With r2SCAN+rVV10, we obtain for AgPt$_{2}$O$_{4}$ (R-3m) a net magnetic moment μ of 0.00 μB/atom. With r2SCAN, we obtain for Hg$_{2}$ZnBeTe$_{4}$ (I-42m) a net magnetic moment μ of 0.00 μB/atom. Calculations on Ir$_{2}$Ga (C2/m) with r2SCAN yield a mean atomic volume of 14.1 Å³ per atom. With r2SCAN, we obtain for CsNi$_{12}$Be$_{8}$CdAs$_{4}$ (Pmmm) a mean atomic volume of 13.1 Å³ per atom. Calculations on Ta$_{2}$ReAu$_{2}$ (I4/mmm) with vdW-DF-cx yield a formation energy from the elements of -0.17 eV per atom. Calculations on TaW17MoS35 (Cm) with r2SCAN+rVV10 yield a formation energy from the elements of -0.84 eV per atom. Calculations on TaNb$_{2}$B$_{4}$ (Immm) with r2SCAN yield a formation energy from the elements of -0.82 eV per atom. With r2SCAN, we obtain for the (010) surface of DyTaO4 (P2/c) a surface formation energy of 0.85 J m-2. With r2SCAN+rVV10, we obtain for CsLiGa2Te2Se2 (I-4m2) a formation energy from the elements of -0.89 eV per atom. Calculations on the (11-22) surface of RaPt2 (P6/mmm) with r2SCAN+rVV10 yield a surface formation energy of 1.21 J m-2. Calculations on Ta$_{7}$MoN$_{8}$ (P-62m) with r2SCAN yield a formation energy from the elements of -1.25 eV per atom. With r2SCAN, we obtain for Cd$_{2}$GeAs$_{4}$ (Pnma) a mean atomic volume of 24.8 Å³ per atom. When it is measured, the volume is 24.12 Å³/atom (diffraction).